DFT results

| Crystal | Space group | Case | Theory | Remark | Maximum zone-center phonon frequency (no LO-TO splitting) [cm⁻¹] | experimental value |
|---|---|---|---|---|---|---|
| Ba2LaFeO6 | Fm-3m | - | PBEsol | not the ground state; without LO-TO splitting | 717 | - |
| Ba4Po3S | Pm-3m | - | PBEsol | without LO-TO splitting | 111 | - |
| In4As2PSb | I-4 | - | SG4 | without LO-TO splitting | 294 | - |
| magnesium hexafluorogermanate | Fm-3m | on the lattice of MgTiF6 | r2SCAN | without LO-TO splitting | 656 | - |
| Pb4HgS5 | R-3m | - | PET-MAD-S 1.6 (machine-learned potential) | without LO-TO splitting | 246 | - |
| marcasite iron disulphide | Pnnm | +1.5% biaxial strain in the (001) plane | r2SCAN | without LO-TO splitting | 437 | unstrained FeS2 (Pnnm): highest zone-centre phonon = 455 cm⁻¹ (Raman scattering) |
| W2Nb | Cmcm | - | PBEsol | without LO-TO splitting | 261 | - |
| Ti4Pt | R-3m | - | PET-MAD-S 1.6 (machine-learned potential) | without LO-TO splitting | 262 | - |
| Fr2Na3I2Br3 | C2/m | - | HSE06 | without LO-TO splitting | 167 | - |
| ZrN | P-62m | +2.4% biaxial strain in the (0001) plane | PBEsol | without LO-TO splitting | 628 | - |
| CrBr2Cl | P1 | - | rVV10 | without LO-TO splitting | 316 | - |
| TiRhAu | C2/c | on the lattice of TiRhCu | HSE06 | without LO-TO splitting | 304 | - |
| Ti4BN3 | R-3m | - | PET-OMAD-S (machine-learned potential) | without LO-TO splitting | 693 | - |
| gallium(II) selenide | P6_3/mmc | on the lattice of GaS | rVV10 | without LO-TO splitting | 318 | unstrained GaSe (hexagonal layered (beta), P63/mmc): highest zone-centre phonon = 306.4 cm⁻¹ (single crystal, Raman scattering) |
| PdAuZn | I4mm | +1.5% biaxial strain in the (001) plane | HSE06 | without LO-TO splitting | 176 | - |
| SrCu2Te2 | I4/mmm | +2.4% uniaxial strain along [100] | HSE12s+SOC | without LO-TO splitting | 135 | - |
| B2 NiAl | Pm-3m | +1.5% shear strain between [110] and [001] | EAM (force field) | without LO-TO splitting | 333 | - |
| WRu2Cu | Fm-3m | - | HISS | without LO-TO splitting | 236 | - |
| CuTaAl6 | P4/mmm | - | EAM (force field) | without LO-TO splitting | 294 | - |
| Heusler TiPd2Sn | Fm-3m | - | BEEF-vdW | without LO-TO splitting | 168 | - |
| BaSnZnSb2 | Cmc2_1 | at 1 GPa | PBEsol | without LO-TO splitting | 158 | - |
| K3Ag3P2 | R-3m | - | PBEsol | without LO-TO splitting | 322 | - |
| KAuSe2 | P4/mbm | -2% biaxial strain in the (100) plane | HSE06 | without LO-TO splitting | 239 | unstrained KAuSe2 (P4/mbm): highest zone-centre phonon = 231 cm⁻¹ (far-infrared absorption) |
| A15 trimolybdenum silicide | - | - | SevenNet-0 (machine-learned potential) | without LO-TO splitting | 311 | - |
| Pd3Cd2 | I4/mmm | - | HSE06 | without LO-TO splitting | 183 | - |
| SrHOBr | P63mc | - | LDA | without LO-TO splitting | 3655 | - |
| MoWSi2C4 | P3m1 | - | PET-OMAD-S (machine-learned potential) | without LO-TO splitting | 792 | - |
| NbMo5 | Cmmm | - | PET-OMat-S (machine-learned potential) | without LO-TO splitting | 255 | - |
| Hf2Pt2ZnHg | C2/m | +1.6% biaxial strain in the (001) plane | PBEsol | without LO-TO splitting | 208 | - |
| vanadium disilicide | Fddd | - | r2SCAN | without LO-TO splitting | 484 | - |
| Rb3PSe4 | I-43m | - | PBEsol | without LO-TO splitting | 401 | - |
| BaRh2Sb2 | I4/mmm | - | r2SCAN | without LO-TO splitting | 216 | - |